Computed values

r²SCAN+D3 run on EuTiO3 in Pm-3m finished: E_f = -3.5 eV atom⁻¹
LAK run on La3Se4 in I-43d finished: magnetic moment = 0.1 μ_B/atom
DFT-LDA run on BaFeF4 in Cmc21 finished: site-resolved spin magnetic moment of Fe = 3.25 Bohr magnetons; vs observed: ordered moment = 4.1 μB (for Fe, 4.2 K)
revPBE run on IrS2 in Pnma finished: atomic volume = 17 Å3/atom; vs observed: volume = 16.54 Å³/atom (diffraction)
RPBE run on Cs2KMnF6 in Fm-3m finished: lattice parameter a = 9.474 Å; vs observed: a = 9.067 Å (single crystal, single-crystal X-ray diffraction)
r²SCANh run on rock-salt AgBr in Fm-3m finished: theoretical band gap = 2.0 eV; vs observed: band gap = 2.71 eV
G0W0@r²SCAN, plus r²SCAN's shift by spin-orbit coupling run on rock-salt BaO, r2SCAN-optimized structure finished: theoretical band gap = 3.8 eV; vs observed: band gap = 3.8 eV (cubic, 300 K)
GGA-PBE run on CdP4 in P21/c finished: atomic volume = 21 Å3/atom; vs observed: volume = 20.67 Å³/atom (diffraction)
HSE06 hybrid DFT run on CrP4 in C2/c finished: atomic volume = 16 Å3/atom
r2SCAN meta-GGA run on YbP in Fm-3m finished: magnetic moment = 0.3 μ_B/atom
vdW-DF3-opt2 run on OsSb2 in Pnnm finished: atomic volume = 22 Å3/atom; vs observed: volume = 21.26 Å³/atom (diffraction)
r²SCAN+D3 run on Ni2TaAl in Fm-3m finished: lattice parameter a = 5.908 Å; vs observed: a = 5.96 Å